| compound | space group | measured | method | largest local moment [μ_B] | net magnetization [T] | energetic preference for ferromagnetism over the lowest-lying alternative ordering [meV per magnetic atom] |
|---|---|---|---|---|---|---|
| monoclinic LiMnO2 (lithium manganese dioxide) | C2/c, monoclinic | LiMnO2 (Pmmn): ordered moment 3.69 μB (for Mn, 11 K, neutron powder diffraction) | r2SCAN | 3.21 | 0.00 | -50 |